First-principles data

| Crystal | Symmetry | Case | experiment | Functional | Remark | Result |
|---|---|---|---|---|---|---|
| orthorhombic ordered In0.5Al0.5P0.5Sb0.5 | Pmm2 | applied [010]–[100] shear of +4.5% | - | DFT (PBE) | without LO-TO splitting | highest Γ-point phonon frequency 350 cm⁻¹ |
| C14 Laves phase CaLi2 | P63/mmc | - | - | DFT (PBEsol) | - | near-Fermi-level density of states (DOS, window half-width ≈ 0.4 eV) 0.711 states/eV per atom; Voigt–Reuss–Hill shear modulus 8.41 GPa; Young's modulus (Voigt–Reuss–Hill average) 21.51 GPa; elastic modulus C11 28.29 GPa; elastic modulus C12 11.59 GPa; elastic modulus C13 8.88 GPa |
| NdMn2AlSn | P4/nmm | - | - | DFT (PBE) | - | E_f -0.04 eV per atom |
| tetragonal ordered W0.75Mo0.25O3 | P4mm | pressurized to 4 GPa | - | PET-OMat-S (machine-learned potential) | - | cell volume per atom 14.0 Å^3/atom |
| orthorhombic As1 In3 Sb2 | Imm2 | ε_biax = +1.5% in the (001) plane | - | PET-OMAD-S (machine-learned potential) | without LO-TO splitting | highest Γ-point phonon frequency 204 cm⁻¹ |
| monoclinic Ag2 Cu1 In3 Sn2 | Pm | - | - | LAK | doubtful: it includes the strain energy of another functional's geometry | E_f 0.18 eV per atom |
| cubic Cd1 Co1 Cr4 O8 | F-43m | - | - | PET-OMat-S (machine-learned potential) | not the ground state | minimum optical phonon frequency ω_min at the Γ point (imaginary modes negative) 144.1 cm⁻¹ |
| triclinic ordered Mg0.75Zn0.25SiAs2 | P1 | - | - | MACE-MPA-0+D3(BJ) (machine-learned potential) | - | minimum optical phonon frequency ω_min at the Γ point (imaginary modes negative) 57.88 cm⁻¹ |
| cubic Ge1 Ni4 O8 Ti1 | F-43m | ε_biax = +1.5% in the (111) plane | - | DFT (PBEsol) | - | cell volume per atom 10.1 Å^3/atom |
| tetragonal Mn3 N1 Pt1 | P-4m2 | ε_biax = -2.4% in the (001) plane | unstrained Mn3 N1 Pt1 (Pm-3m): volume 12.53 Å³/atom (diffraction) | PET-OMat-S (machine-learned potential) | doubtful | cell volume per atom 12.2 Å^3/atom |
| trigonal C4 Ge2 Pb3 Ta3 | P3m1 | lattice fixed to that of Sn3Ta3C4Ge2 | - | DFT-LDA | - | near-Fermi-level density of states (DOS, window half-width ≈ 0.4 eV) 0.432 states/eV per atom |
| lonsdaleite Si | - | - | Si (Fd-3m): Debye temperature 636 K (calorimetric, near 0 K, from T^3 law) | GFN1-xTB (tight binding) | - | Debye characteristic temperature from elastic data 544.1 K |